rock-salt YSb [Fm-3m] was studied in revPBE, where its average DOS within approximately ±0.2 eV of the Fermi level equals 0.143 states/eV per atom. Within DFT (PBE), LaAgO2 [P63/mmc] (at 20 GPa) is found to have a relative volume variation of -14.55 %. Within LAK, tetragonal MoAs (molybdenum monoarsenide) [I4$_1$md] is found to have an average DOS within approximately ±0.2 eV of the Fermi level of 0.595 states/eV per atom and a mean carrier speed at the Fermi energy of 3.967 10⁵ m/s. Experimentally, unstrained Sr3P2O8 (R-3m) has a volume of 12.76 Å³/atom (300 K, diffraction). Within DFT (PBE), palmierite-type Sr$_3$P$_2$O$_8$ (+1.6% biaxial strain in the (0001) plane) is found to have a volume of 13.4 Å³ per atom. In the lab, MgSiN2 (Pna21) shows a smallest direct gap of 6.35 eV (film, optical transmittance). orthorhombic magnesium silicon nitride [Pna2$_1$] was studied in DFT-LDA, where its theoretical lowest direct bandgap equals 4.742 eV. Within DFT (PBEsol), monoclinic HfSnO$_4$ (hafnium tin oxide) [P2$_1$/c] is found to have a theoretical E$_{gap}$ of 2.56 eV. Within DFT (PBEsol), monoclinic AgCu$_4$ intermetallic [C2/m] (-1% biaxial strain in the (100) plane) is found to have a volume of 12.4 Å³ per atom. rhombohedral Mn$_2$Ni$_4$HgSi (manganese nickel mercury silicide) [R-3m] was studied in MS2, where its average DOS within approximately ±0.2 eV of the Fermi level equals 0.620 states/eV per atom, its degree of spin polarisation around E$_F$ equals -27.37 % and its largest atomic spin magnetic moment equals 3.576 μB.